DFT results

When Ba₃GeO₅ (R3m, No. 160) is calculated with DFT (r2SCAN), the orientationally averaged clamped-ion permittivity is 3.37.

We ran r2SCAN+rVV10 on Bi₂SSe₂ (R3m, No. 160) and found that its d_NN(Bi–S) is 2.75 Å and its d_NN(Bi–Se) is 2.84 Å.

We ran r2SCAN+U on trititanium pentoxide (Ti₃O₅) (C2/m, No. 12) and found that its pressure coefficient dω/dp of the highest optical phonon is 1.2 cm-1/GPa, its mode Grüneisen parameter of the highest-frequency phonon is 0.23, its minimum mode Grüneisen parameter γ_min (ω ≥ 50 cm-1) is -0.29 and its B is 144 GPa.

We ran r2SCAN+rVV10 on CuI₂O₂Sr₂ (I4/mmm, No. 139) (at T = 300 K) and found that its frequency ω at which the normalized cumulative κ_L of 100 nm grains reaches 50% is 62 1/cm and its frequency ω at which the normalized cumulative κ_L of 100 nm grains reaches 90% is 225 1/cm.

We ran r2SCAN+U on FeO₆RuSr (P312, No. 149) (at T = 300 K) and found that its median free path ℓ of the phonons that carry heat is 23 nm, its median speed of heat-carrying phonons is 2.8 km/s and its median lifetime of heat-carrying phonons is 8.8 ps.

We ran DFT (r2SCAN) on BiNi₂O₄ (Fd3̄m, No. 227) and found that its magnetic moment on the bismuth atom is -0.03 Bohr magnetons and its magnetic moment on the nickel atom is 1.50 Bohr magnetons.

We ran DFT (r2SCAN) on Be₂N₂Sr (I4/mcm, No. 140) (at T = 300 K) and found that its lattice thermal conductivity κ_L in the a direction is 20 W/m·K, its κ_L,b is 20 W/m·K and its κ_L,c is 7.6 W/m·K.

We ran DFT (r2SCAN) on cervantite (antimony tetroxide) and found that its cell volume per atom is 13.0 A^3/atom. As measured, it has a volume of 12.83 Å³/atom (diffraction).